Simulation summary

PET-MAD-S 1.6 (machine-learned potential) predicts that TiW [P2_1/m] (under biaxial strain of +0.5% in the (001) plane) (remark: without LO-TO splitting) has a top optical phonon of 251 cm-1.

PET-MAD-S 1.6+D3(BJ) (machine-learned potential) gives In4TeSe2S [R3m] (remark: without LO-TO splitting) a top optical phonon of 264 cm-1.

DFT-LDA predicts that platinum disulfide [P-3m1] (remark: without LO-TO splitting) has a top optical phonon of 336 cm-1. Experimentally, PtS2 (P-3m1) has a highest zone-centre phonon of 343 cm⁻¹ (film, Raman).

DFT (PBEsol) gives α-GeTe [R3m] (-2.4% biaxial strain in the (0001) plane) (remark: without LO-TO splitting) a top optical phonon of 133 cm-1. Experimentally, unstrained GeTe (rhombohedral ferroelectric, R3m) has a highest zone-centre phonon of 127 cm⁻¹ (Raman scattering).

DFT-LDA predicts that Al4P2AsSb [P-42m] (remark: without LO-TO splitting) has a top optical phonon of 405 cm-1.

GFN1-xTB (tight binding) gives α-tin [Fd-3m] (remark: without LO-TO splitting) a top optical phonon of 214 cm-1. In experiments on Sn (alpha (diamond cubic), Fd-3m), the highest zone-centre phonon is 196.7 cm⁻¹ (film, 300 K, Raman mapping).

DFT (PBEsol) predicts that InAlPAs [Pmm2] (remark: without LO-TO splitting) has a top optical phonon of 399 cm-1.

DFT (PBEsol) gives alpha-tantalum hemicarbide [P-3m1] (remark: without LO-TO splitting) a top optical phonon of 666 cm-1.

PET-MAD-S 1.6 (machine-learned potential) gives YHf2Zr [Pmm2] (remark: without LO-TO splitting) a top optical phonon of 181 cm-1.

DFT (PBEsol) gives LaScInN3 [Imm2] (on the lattice of YScInN3) (remark: without LO-TO splitting) a top optical phonon of 572 cm-1.

MACE-MPA-0 (machine-learned potential) gives HfNbN2 [P-6m2] (remark: without LO-TO splitting) a top optical phonon of 612 cm-1.

r2SCAN meta-GGA predicts that γ-vanadium dihydride [Fm-3m] (remark: without LO-TO splitting) has a top optical phonon of 1393 cm-1.

PET-OMAD-S (machine-learned potential) gives B2NP [R3m] (remark: without LO-TO splitting) a top optical phonon of 995 cm-1.

DFT (PBE) predicts that CaCdF4 [P4/mmm] (under biaxial strain of -1.6% in the (100) plane) (remark: without LO-TO splitting) has a top optical phonon of 390 cm-1.

GFN1-xTB (tight binding) gives a sheet of lead selenide (ε_biax = -1% in plane) (remark: without LO-TO splitting) a top optical phonon of 199 cm-1.

DFT (PBE) gives B1 magnesium oxide (biaxially strained by +2.4% in the (111) plane, cell otherwise fixed) (remark: without LO-TO splitting) a top optical phonon of 328 cm-1. When unstrained MgO (rocksalt, Fm-3m) is measured, the highest zone-centre phonon is 396 cm⁻¹ (single crystal, 300 K, infrared spectroscopic ellipsometry).

DFT (PBEsol) gives TiNiSi2 [P4/mmm] (-0.75% biaxial strain in the (010) plane) (remark: without LO-TO splitting) a top optical phonon of 416 cm-1.

PET-MAD-S 1.6 (machine-learned potential) predicts that Ga6InSb7 [R3m] (remark: without LO-TO splitting) has a top optical phonon of 222 cm-1.

Stillinger-Weber (force field) predicts that Hg4STe3 [P-4m2] (remark: without LO-TO splitting) has a top optical phonon of 324 cm-1.

DFT (PBE) predicts that MgCd2SeTe2 [P3m1] (remark: without LO-TO splitting) has a top optical phonon of 281 cm-1.

PET-OMat-S (machine-learned potential) gives WTeO6 [P4mm] (remark: doubtful; without LO-TO splitting) a top optical phonon of 960 cm-1.

DFT (PBEsol) gives Tl2BiSbTe4 [C2/m] (remark: without LO-TO splitting) a top optical phonon of 129 cm-1.

DFT (PBE) gives ScAlO3 [R3c] (remark: without LO-TO splitting) a top optical phonon of 683 cm-1.

MACE-MPA-0 (machine-learned potential) gives WO3 [Cmcm] (remark: without LO-TO splitting) a top optical phonon of 867 cm-1.